DFT results

formula & symmetry & case & observed & method & volume per atom [Å^3/atom] \\
\hline
monoclinic BeGa$_{23}$Nb$_5$PO$_{48}$ & Cm & - & - & r2SCANh & 11.1 \\
ZnAlPS & R3m & - & - & r2SCANh & 20.0 \\
famatinite-type In3GaAs4 & I-42m & - & - & HSE06+D3 & 25.9 \\
Sb(BF4)F4 & Cmcm & - & - & r2SCAN+rVV10 & 12.8 \\
hexagonal ReIr$_3$ & P6$_3$/mmc & - & - & r2SCAN meta-GGA & 14.2 \\
B-type Ho$_2$O$_3$ & - & - & Ho2O3 (Ia-3): volume 14.80 Å³/atom (diffraction) & r2SCAN meta-GGA & 13.4 \\
cubic Mn$_2$As & F-43m & - & Mn2As (P4/nmm): volume 14.86 Å³/atom (diffraction) & r2SCAN meta-GGA & 16.1 \\
Ta6V2Os8Ir8Zn8H & P1 & no spin & - & r2SCAN meta-GGA & 14.2 \\
monoclinic ScSe$_2$ & C2/m & - & - & r2SCAN meta-GGA & 24.4 \\
hexagonal Co$_3$GaSn$_2$ & P6/mmm & - & - & r2SCAN meta-GGA & 16.3 \\
orthorhombic TcCu$_{48}$Ge$_7$ & Pmm2 & - & - & r2SCAN meta-GGA & 12.0 \\
Pb3Hf2O10 & Pbcn & - & - & r2SCAN meta-GGA & 13.1 \\